Computed values

Q: What does SCAN give for NiPdSi2 in P2_1, monoclinic?
A: The electronic density of states near the Fermi level (within about 0.2 eV) is 0.276 states/eV per atom.

Task: estimate the DFT-PBE result for PtNi3Ga4 in R3, rhombohedral ((0001) biaxial strain, ε = +1%).
Answer: length of lattice vector a 6.786 Å, c-axis lattice parameter 8.187 Å, density ρ 9.920 g/cm³, mean nearest-neighbour (NN) spacing 2.454 Å, distance from nickel to the closest atom in its first coordination shell 2.442 Å and maximum first-shell bond length around nickel 2.982 Å

Q: What does DFT (LDA) give for Tl2As2SnS6 in P-3, trigonal ((0001) biaxial strain, ε = +1.2%)?
A: The calculated lowest direct bandgap is 0.842 eV.
In the lab, unstrained Tl2As2SnS6 (P-3) shows an optical gap of 1.68 eV (at an unstated temperature, by diffuse reflectance).

Task: estimate the DFT-PBEsol result for InAl2As3 in C222, orthorhombic ([010] axis strained by +1.6%, remaining dimensions unchanged).
Answer: mean nearest-neighbour (NN) spacing 2.504 Å, distance from aluminum to the closest atom in its first coordination shell 2.478 Å and maximum first-shell bond length around aluminum 2.497 Å

Q: What does DFT-PBE give for HfZr2VN4 in P4mm (+1% biaxial strain in the (001) plane)?
A: The total magnetic moment per atom is 0.22 μ_B/atom.

Q: What does DFT (LDA) give for SbB2N3 in Cmcm, orthorhombic (remark: doubtful: it includes the strain energy of another functional's geometry)?
A: The heat of formation is -0.35 eV per atom.

Task: estimate the DFT-PBE result for Mn2AlSb in P2_1, monoclinic (+2% axial strain in the [001] direction).
Answer: length of lattice vector a 4.907 Å, unit cell dimension b 4.973 Å, c-axis lattice parameter 5.042 Å, density ρ 6.981 g/cm³, mean nearest-neighbour (NN) spacing 2.548 Å and distance from aluminum to the closest atom in its first coordination shell 2.529 Å

Q: What does PET-MAD-S 1.6 (machine-learned potential) give for ordered In0.5Al0.5As in P3m1, trigonal?
A: The mean atomic volume is 25.6 Å^3/atom.

Task: estimate the DFT-PBE result for TaReS4 in P-6m2, hexagonal.
Answer: electronic density of states near the Fermi level (within about 0.2 eV) 0.679 states/eV per atom, spin polarisation near the Fermi level 11.93 % and maximum atom-resolved spin moment 0.290 Bohr magnetons

Q: What does DFT-PBEsol give for NiSn in Pnma, orthorhombic (-2.25% axial strain in the [001] direction)?
A: The min. optical phonon freq. at Γ (imag. as negative) is 90.32 cm⁻¹.

Q: What does SevenNet-l3i5 (machine-learned potential) give for In3Ag5O4 in Pm, monoclinic (remark: without LO-TO splitting)?
A: The ω_max(Γ) is 430 cm⁻¹.

Task: estimate the DFT (LDA) result for InTe in R3m (remark: doubtful: it includes the strain energy of another functional's geometry).
Answer: heat of formation -0.27 eV per atom
In experiments on InTe (I4/mcm), the formation enthalpy is -17.2 kcal/mol (298 K).

Q: What does DFT-PBEsol give for AlLi in P-6m2, hexagonal?
A: The electronic density of states near the Fermi level (within about 0.2 eV) is 0.277 states/eV per atom and the mean Fermi speed is 9.324 10⁵ m/s.

Q: What does GFN1-xTB (tight binding) give for ordered W0.75Mo0.25S2 in P-6m2, hexagonal ((0001) biaxial strain, ε = -3%)?
A: The mean atomic volume is 16.3 Å^3/atom.

Q: What does DFT-PBEsol give for LiZn in R-3m, rhombohedral?
A: The heat of formation is -0.09 eV per atom.

Task: estimate the DFT (LDA) result for wurtzite lithium chloride (under an applied pressure of 3 GPa).
Answer: calculated lowest direct bandgap 6.042 eV
When LiCl (Fm-3m) at ambient pressure is measured, the band gap is 9.4 eV.